Simulation summary

crystal & space group & functional & remark & calculated bandgap energy [eV] & observed \\
\hline
RuAsP & P21/c & hybrid DFT (HSE06) & - & 1.01 & RuAsP (phase not stated): band gap = 0.8 eV \\
Ni$_4$Zn$_2$AlGe & #123 & DFT-PBEsol & - & 0.00 & - \\
HfPtGa & #216 & DFT (r2SCAN) & - & 0.00 & - \\
GeSe$_2$ & #137 & DFT (r2SCAN) & - & 0.50 & GeSe2 (P21/c): band gap = 2.74 eV (at an unstated temperature) \\
CaAl$_2$As$_2$ & #194 & DD-r2SCANH with spin-orbit coupling & - & 0.96 & - \\
NaBiS$_2$ & #13 & HSE06 with spin-orbit coupling & - & 0.78 & NaBiS2 (alloy, Fm-3m): band gap = 1.4 eV (nanostructure, optical absorption) \\
Pr2TcO5 & I4/m & hybrid DFT (HSE06) & 4f levels left out & 1.93 & - \\
Cs$_4$MgCd$_5$Te$_2$S$_6$ & #4 & hybrid DFT (HSE06) & - & 2.98 & - \\